With BLYP, we obtain for a (010)-oriented surface of lead zirconate titanate 50/50 (Amm2, #38) (12.0 Å thin film) an electron affinity of 2.59 eV.
With GGA-PBE, we obtain for a neutral In vacancy in Cu2InAlO4 (Pnnm) (32-atom cell) a net spin moment of the cell of 3 μB and a largest spin moment on one atom of 0.281 μB.
Calculations on a (001)-oriented surface of rocksalt yttrium(III) nitride (Fm-3m, #225) (14.6 Å thin film) with r²SCAN yield a surface energy of 1.14 J/m2.
With r²SCAN, we obtain for Cs3BiAs2F18 (P-3, #147) (remark: doubtful) a mean electron effective mass of 3.55 m_e.
Calculations on the (10-10) surface of RbFeMo2O8 (P-3m1) (4.9 Å film) with LDA yield a net magnetic moment of 0.21 μB/atom.
With mBJ, we obtain for the point defect Ge_Ga in GaAlO3 (R32, #155) (25% Ge-doped) a net spin moment of the cell of 1 μB and a largest spin moment on one atom of 0.458 μB.
Calculations on the point defect V_Ni^{×} in RuCoNi2Si8 (P4/mmm, #123) (vs. pure elements, 24 atoms/cell) with MACE-MPA-0 (machine-learned potential) yield a formation energy of 2.23 eV.
Calculations on NiAs-type PtSn with PET-OMat-S (machine-learned potential) yield a volume of 20.8 Å³/atom. As measured, it has a volume of 19.91 Å³/atom (diffraction).
Calculations on the point defect Ga_Sn in ordered Sn0.2Si0.8C (P3m1, #156) (1-in-7 replacement) with r²SCAN (remark: doubtful: the moment doesn't fit the electron count, so bands are partly filled on this k-mesh) yield a net spin moment of the cell of 0.556 μB and a largest spin moment on one atom of 0.058 μB.
Calculations on Sn substituting for Al in AlGaH6 (Imma) (1 in 4) with GGA-PBE yield a lattice constant a of 6.729 Å, a lattice constant b of 6.664 Å, a lattice constant c of 9.491 Å, a mean distance from the doped site to its 6 nearest neighbours of 1.895 Å and a change in volume per atom of 7.463 %.
With LAK, we obtain for the point defect Nb_i^{×} in NbMoSe3Te (P3m1, #156) (periodic cell with 24 atoms) (remark: doubtful: the average over energy may be far from the value at the Fermi level itself, and can even change the other way) a density of states within about 0.4 eV of the Fermi level of 0.492 states/eV per atom.
Calculations on N-melilite La2Si3N4O3 with GGA-PBEsol yield a mean electron effective mass of 0.91 m_e.
Calculations on a (110)-oriented surface of Fe3Sn (Fm-3m, #225) (4.2 Å thin film) with GGA-PBEsol yield a surface energy of 1.63 J/m2.
Calculations on a (100)-oriented surface of Co2NiSi6 (Immm, #71) (7.6 Å thin film) with r²SCAN yield a work function of 5.10 eV.
Calculations on a (001)-oriented surface of MnP-type nickel monosilicide (Pnma, #62) (14.0 Å thin film) with vdW-DF-C09 yield a work function of 4.40 eV. Measurements on NiSi (Pnma) find a work function of 4.82 eV.
Calculations on the point defect V_C^{×} (next to 3 Hf and 1 Si) in HfSiC2 (Cmc21, #36) (32-atom supercell, +1.5% in-plane biaxial strain, (10-10)-oriented in the ordered crystal's frame) with GGA-PBEsol (remark: doubtful: the moment doesn't fit the electron count, so bands are partly filled on this k-mesh) yield a net spin moment of the cell of 0.883 μB and a largest spin moment on one atom of 0.050 μB.